DFT results

## ordered Mg<sub>0.5</sub>Cd<sub>0.25</sub>Zn<sub>0.25</sub>O (P-4m2, no. 115)
rMS-RPBEl results
mean atomic volume: 13 Å3/atom

## ScRh<sub>2</sub>Si<sub>2</sub> (I4/mmm, no. 139), lattice parameters set to ScCu<sub>2</sub>Si<sub>2</sub> values
HSE06 results
DOS near E<sub>F</sub> (about ±0.2 eV): 0.315 states/eV per atom

## Mg2Zn2SSe3 (P3m1), +2% uniaxial strain along [11-20], other dimensions held
B1WC results
calculated direct gap E<sub>g</sub>,dir: 2.467 eV

## Rb2AuCl (R-3m)
TPSS results
directional harmonic mean hole mass ⟨1/m<sub>h</sub>*⟩⁻¹: 2.929 m_e

## Nowotny–Juza lithium zinc phosphide, pressure: 12 GPa
ωB97X results
calculated direct gap E<sub>g</sub>,dir: 8.060 eV

## CoSb3 (Im-3), at 1.5 GPa
PBEsol results
remark: without LO-TO splitting
highest Γ-point phonon frequency: 283 cm⁻¹
observed: CoSb3 (Im-3) at ambient pressure: highest zone-centre phonon = 275 cm⁻¹ (infrared reflectivity)

## SrMgZnN2 (I4mm)
MACE-MPA-0 (machine-learned potential) results
remark: without LO-TO splitting
highest Γ-point phonon frequency: 727 cm⁻¹

## NbRh3Ge2 (P4/mmm)
SevenNet-0 (machine-learned potential) results
ΔE<sub>f</sub>: -0.5 eV per atom

## zinc metatitanate (Cmc2<sub>1</sub>, no. 36), -1.5% [010] uniaxial strain
PBEsol results
remark: without LO-TO splitting
highest Γ-point phonon frequency: 763 cm⁻¹

## Sn<sub>2</sub>HfGeN<sub>4</sub> (Cm, no. 8)
PBEsol results
directional harmonic mean hole mass ⟨1/m<sub>h</sub>*⟩⁻¹: 0.517 m_e
VRH shear modulus G: 49.65 GPa
E<sub>Hill</sub>: 126.6 GPa
Poisson's ratio (Voigt–Reuss–Hill average): 0.275
polycrystalline longitudinal sound velocity: 4.636 km s⁻¹

## La<sub>2</sub>B<sub>3</sub>C (Imm2, no. 44)
r2SCAN results
lowest ω<sub>opt</sub>(Γ) (< 0 if imaginary): 82.85 cm⁻¹

## Zr<sub>4</sub>CN<sub>3</sub> (Pmmm, no. 47)
r2SCAN results
ΔE<sub>f</sub>: -1.8 eV per atom

## AuSnSb (F-43m)
r2SCAN results
a-axis lattice constant: 6.788 Å
crystal density: 9.288 g/cm^3
mean NN distance: 2.940 Å

## silver aluminum selenide (P-4m2, no. 115), +2.4% (001) biaxial strain, out-of-plane dimension fixed
PBEsol results
calculated electronic band gap: 0.5 eV
observed: unstrained AgAlSe2 (I-42d): band gap = 2.55 eV

## Y<sub>3</sub>Ru<sub>2</sub>Ni (P4/mmm, no. 123)
r2SCAN results
bulk resistivity at room temperature: 7 μΩ-cm

## Ca2PdH4 (I4/mmm)
r2SCAN results
directional harmonic mean hole mass ⟨1/m<sub>h</sub>*⟩⁻¹: 0.807 m_e

## BaTaN2 (R-3m)
PBEsol results
DOS near E<sub>F</sub> (about ±0.2 eV): 0.337 states/eV per atom
average Fermi velocity: 6.294 10⁵ m/s
VRH shear modulus G: 123.8 GPa
E<sub>Hill</sub>: 302.4 GPa
C<sub>11</sub>: 351.7 GPa
C<sub>12</sub>: 94.43 GPa

## magnesium metasilicate (R32, no. 155)
evGW@r²SCAN results
calculated electronic band gap: 9.0 eV
observed: MgSiO3 (enstatite, Pbca): band gap = 8.8 eV (300 K, normal-incidence specular reflectance)

## MgZn4Te2Se3 (P1)
PBEsol results
a-axis lattice constant: 5.880 Å
unit-cell parameter b: 7.168 Å
unit cell dimension c: 7.187 Å
crystal density: 5.108 g/cm^3
mean NN distance: 2.496 Å

## ScRuCoIn (F-43m, no. 216)
PBEsol+DMFT results
largest long-lived d-shell local moment in the paramagnetic state: 0.343 μ_B
maximum short-time (τ = 0) d-shell moment: 1.451 μ_B
quasiparticle mass enhancement factor m*/m<sub>b</sub>: 1.357

## Ga<sub>2</sub>AlN<sub>3</sub> (P3m1, no. 156)
DD-r²SCANH results
calculated direct gap E<sub>g</sub>,dir: 4.154 eV
observed: Ga2AlN3 (alloy, P63mc): band gap = 4.09 eV (film, photoluminescence peak)

## B<sub>4</sub>N<sub>2</sub>AsP (Pm, no. 6)
RPA@r²SCAN results
ΔE<sub>f</sub>: -0.2 eV per atom

## AgBa<sub>2</sub>TlI<sub>6</sub> (R3, no. 146)
LDA results
remark: doubtful: it includes the strain energy of another functional's geometry
ΔE<sub>f</sub>: -1.4 eV per atom

## ordered KCaI<sub>2.5</sub>Br<sub>0.5</sub> (Amm2, no. 38)
PET-OMat-S+D3(BJ) (machine-learned potential) results
mean atomic volume: 38 Å3/atom